At the HSE level, orthorhombic Sr₄Hg₃Ga (space group Pmm2) shows a calculated energy gap of 0.00 eV.
At the r²SCAN level, cubic Pb₂CrWO₆ (space group Fm-3m) shows a lattice parameter a of 7.907 Å, a ρ_calc of 10.03 g cm⁻³, a mean NN distance of 2.133 Å, a shortest O–neighbor distance in the first coordination shell of 1.964 Å and a longest O bond length in the first coordination shell of 1.990 Å.
According to rev-vdW-DF2, trigonal VW₃S₃Se₅ (space group P3m1) has a mean density of states in a window of roughly ±0.4 eV centred on EF of 0.249 states/eV per atom, a degree of spin polarisation around EF of -16.14 % and a maximum local spin moment of 0.640 Bohr magnetons.
Experiment gives unstrained BaZrO3 (Pm-3m) a volume of 14.73 Å³/atom (diffraction). According to rigid-ion Morse (force field), cubic barium zirconate (biaxially strained by -3% in the (110) plane) has an atomic volume of 14.2 Å³ per atom.
Measurements on Mg2PN3 (Cmc21) find a volume of 10.87 Å³/atom (diffraction). According to r²SCAN, orthorhombic Mg₂PN₃ (space group Cmc2₁) has an atomic volume of 10.7 Å³ per atom.
At the HSE level, orthorhombic ordered Mg₀.₅Zn₀.₅InSn (space group Ibam) shows a calculated energy gap of 0.00 eV.
According to HISS, tetragonal LaCu₄Sn₂ (space group I4/mcm) has a mean density of states in a window of roughly ±0.4 eV centred on EF of 0.210 states/eV per atom.
According to LDA, Zn2SnTe3 (space group P-3m1) has an atomic volume of 24.1 Å³ per atom.
According to PET-MAD-S 1.6 (machine-learned potential), trigonal Hf₂C (space group P-3m1) (lattice fixed to that of Ta₂C) has an elastic stiffness c44 of 45.41 GPa, a Hill-averaged Poisson ratio of 0.322, a longitudinal sound speed in the polycrystalline material of 4.782 km/s, a polycrystalline shear wave velocity of 2.451 km/s and a θD from elastic constants of 340.6 K.
According to PET-MAD-S 1.6 (machine-learned potential), SrNbNO2 (space group P4mm) has a Voigt–Reuss–Hill shear modulus of 60.76 GPa, an E_Hill of 152.7 GPa, an E − E(Ima2) of 8.190 meV per atom, a Hill-averaged Poisson ratio of 0.257, a longitudinal sound speed in the polycrystalline material of 5.851 km/s and a polycrystalline shear wave velocity of 3.347 km/s.
According to GGA-PBEsol, orthorhombic SrRuAl₂ (space group Cmcm) has a mean density of states in a window of roughly ±0.2 eV centred on EF of 0.680 states/eV per atom, a Voigt–Reuss–Hill shear modulus of 28.45 GPa, an E_Hill of 72.89 GPa, a Hill-averaged Poisson ratio of 0.281, a longitudinal sound speed in the polycrystalline material of 4.449 km/s and a polycrystalline shear wave velocity of 2.455 km/s.
According to r2SCAN+D3(BJ)-ATM+SOC, cubic MgCdGe (space group F-43m) has a formation energy of -0.14 eV/atom.